Calculated properties

r2SCAN+rVV10 predicts that zinc-blende CaSe has a volume of 34.8 A^3/atom.
the RPA on formation and cohesion (on r2SCAN's orbitals) gives orthorhombic HfNb2C2 [Immm] a compound formation energy from RPA total energies of -0.73 eV/atom and a RPA atomization energy per atom of 7.62 eV/atom.
the bands' velocities (r2SCAN, with PBEsol's spin-orbit correction) predicts that NaHf3Te6 [P-3m1] has a r2SCAN plasma energy including any spin-orbit correction of 2.41 eV.
DFT-r2SCAN predicts that tetragonal Ta2Ga [I4/mcm] has a bulk elastic modulus of 204 GPa.
DFT-r2SCAN gives a (112)-oriented tetragonal Mn3Co3Ga2 surface [P-4m2] a specific surface energy of 1.98 J/m2.
DFT-r2SCAN predicts that MnFe4B2P [I4/mcm] has a magnetic moment per atom of 1.40 μ_B/atom. In experiments on MnFe4B2P (alloy, tetragonal Cr5B3 type, I4/mcm), the saturation moment per atom is 0.9387 μB (5 K, SQUID magnetometry).
r2SCAN, of the electrons alone, at long wavelengths predicts that trigonal RbK2TbV2O8 [P-3m1] has a refractive index anisotropy (Δn) of 0.016 and an optical refractive index of 1.782.
a learned potential, in random cells that it relaxed and DFT didn't predicts that orthorhombic SrCa2Ga2Si2 [Immm] (pair: Ga Si) has a MLIP ordering energy (MLIP-relaxed cells, no DFT relaxation) of 34 meV atom⁻¹.